Simulation summary

DFT-r2SCAN gives rhombohedral LaAsAl₂O₆ (R32) an effective mass of electrons of 0.33 m₀. MACE-MPA-0 (machine-learned potential) predicts that rhombohedral Al₂CoFeAs₂ (R3̄m) has an atomic volume of 15.1 Å³ per atom. PBEsol+D3(BJ) predicts that monoclinic HgC₂Se₂ (Pc) (remark: doubtful: it includes the strain energy of another functional's geometry) has a formation energy from the elements of 0.70 eV atom⁻¹. DFT-PBE predicts that Al4P3As (Amm2) (on the lattice of Al4P3Sb) has a direction-averaged hole mass mh (harmonic mean) of 0.285 m₀. DFT (LDA) gives fcc Pt an average DOS within approximately ±0.2 eV of the Fermi level of 1.783 states/eV per atom and an average vF of 4.327 10⁵ m/s. DFT-PBE gives hexagonal Nb₄TaP₅ (P6̄m2) (-1% (0001) biaxial strain) an energy relative to the unstrained structure of 3.161 meV per atom and a mean biaxial stress (tension positive) of -3.076 GPa. DFT-PBEsol gives tetragonal Ru₄RbO₈ (I4/m) (+2.4% (001) biaxial strain) a cell length a of 10.10 Å, a cell length c of 3.109 Å, a ρ_calc of 6.464 g/cm3, a mean nearest-neighbour distance of 2.047 Å, a minimum distance from Ru to its nearest neighbors of 1.937 Å and a maximum first-shell bond length around ruthenium of 2.039 Å. CHGNet 0.3.0 (machine-learned potential) predicts that orthorhombic VTi₃O₈ (Immm) (-1% axial strain in the [010] direction) has an energy relative to the unstrained structure of 0.535 meV per atom and an applied uniaxial stress (σ > 0 for tension) of -1.551 GPa. GLLB-SC gives monoclinic SnPbSSe (Pm) (-2% (001) biaxial strain) an effective mass of electrons of 0.26 m₀. DFT-PBE predicts that tetragonal ZnCd₂S₃ (I4̄m2) (+1.5% (001) biaxial strain) has a lattice strain Δd/d0 of the (001) planes of -1.974 %. SevenNet-0 (machine-learned potential) predicts that tetragonal MgGeSi₂N₄ (I4̄) (remark: doubtful: it relaxed to a cell whose proportions differ from the given one's by over 8%; without LO-TO splitting) has a highest Γ-point phonon frequency of 826 cm-1. Stillinger-Weber (force field) predicts that trigonal Zn₂CdSe₃ (P3m1) (17% unlike-species pairs, P3m1 ordering) has an atomic volume of 24.3 Å³ per atom. PW91 gives monoclinic CuKH₂O₂ (C2) an atomic volume of 14.9 Å³ per atom. DFT-PBEsol predicts that NaCl-type AgCl has a theoretical bandgap of 0.72 eV. Measurements on it find a band gap of 3.2 eV (rock-salt, 300 K, indirect). DFT-r2SCAN predicts that cubic FeLaS₃ (Pm3̄m) has an average DOS within approximately ±0.2 eV of the Fermi level of 0.553 states/eV per atom, an electron spin polarization in an energy window around EF of -61.17 % and a maximum local spin moment of 2.910 μ_B. PBEsol+D3(BJ) predicts that rhombohedral GaTe (R3m) (remark: doubtful: it includes the strain energy of another functional's geometry) has a formation energy from the elements of -0.24 eV atom⁻¹. In experiments on GaTe (C2/m), the formation enthalpy is -78.8 kJ/mol (298 K, calorimetry). DFT-PBEsol gives orthorhombic Al₂GaAsSb₂ (Imm2) (at 3 gigapascals) (remark: without LO-TO splitting) a highest Γ-point phonon frequency of 369 cm-1. DFT-HSE06 gives a sheet of SbAsSe2Te (remark: doubtful) an electron affinity χ of 4.57 eV. DFT-PBE predicts that α-FeSO₄ (Cmcm) (alternating spin-up and spin-down (010) planes) has a ρ_calc of 3.482 g/cm3 and a mean nearest-neighbour distance of 1.580 Å. In experiments on FeSO4 (α, CrVO4 type, Cmcm), the density is 3.65 g/cm³ (powder, X-ray density). HSE06@PBE gives tetragonal SnSrO₃ (P4/mbm) (ε_biax = -2.25% in the (001) plane, all other strains zero) a theoretical bandgap of 3.43 eV. Experimentally, SnSrO3 (Pnma) has an optical gap of 3.88 eV (298 K, direct allowed transition, undoped, UV-visible absorption). SevenNet-l3i5 (machine-learned potential) predicts that rhombohedral Hf₃Si₃N₈ (R3) has an arithmetic mean of the Voigt and Reuss shear moduli of 68.89 GPa, a Hill-averaged Young's modulus of 180.2 GPa, an elastic constant C11 of 239.2 GPa, an elastic constant C12 of 105.0 GPa, an elastic constant C13 of 94.12 GPa and an elastic constant C33 of 363.5 GPa. DFT-PBEsol predicts that tetragonal VZnLa₂O₆ (P4/mmm) (lattice fixed to that of Nd₂ZnVO₆) has an electron spin polarization in an energy window around EF of 74.07 % and a maximum local spin moment of 0.759 μ_B. GFN1-xTB (tight binding) predicts that orthorhombic C (Fmmm) (-1% axial strain in the [100] direction) (remark: without LO-TO splitting) has a highest Γ-point phonon frequency of 1524 cm-1. When C (Fmmm) is measured, the highest zone-centre phonon is 1584 cm⁻¹ (nanostructure, Raman). bond-order (force field) predicts that trigonal ZnCdTe₂ (P3m1) (+0.5% (0001) biaxial strain) has a lowest zone-center optical phonon frequency (negative if imaginary) of 62.36 cm-1. DFT-PBEsol gives orthorhombic Ti₂NbHfSi₄ (Pmmm) (-1.6% (100) biaxial strain) a maximum first-shell bond length around hafnium of 2.866 Å and a lattice strain Δd/d0 of the (100) planes of 1.615 %. DFT (LDA) predicts that rock-salt LaS (Fm-3m) has a cell length a of 5.769 Å, a ρ_calc of 5.913 g/cm3 and a mean nearest-neighbour distance of 2.885 Å. Experiment gives LaS (Fm-3m) a = 5.852 Å (fcc) and a density of 5.75 g/cm³ (293 K). PW91 gives fluorite-type SiO₂ an energy relative to the C2221 phase of 1261 meV per atom. PBE+D3(BJ) predicts that monoclinic InAuCl₄ (C2/m) has an effective mass of electrons of 0.45 m₀. DFT-r2SCAN predicts that monoclinic CoNaAs₃O₉ (Cc) has a maximum local spin moment of 2.720 μ_B. optB88-vdW gives rhombohedral NbTe₂ (R3m) (at 8 gigapascals) an average DOS within approximately ±0.2 eV of the Fermi level of 0.898 states/eV per atom and an average vF of 2.530 10⁵ m/s. revPBE gives Ba2CaOsO6 (Fm-3m) a theoretical bandgap of 0.00 eV. DFT-PBE predicts that trigonal Sn₂AgNi₂ (P3m1) has an atomic volume of 17.7 Å³ per atom.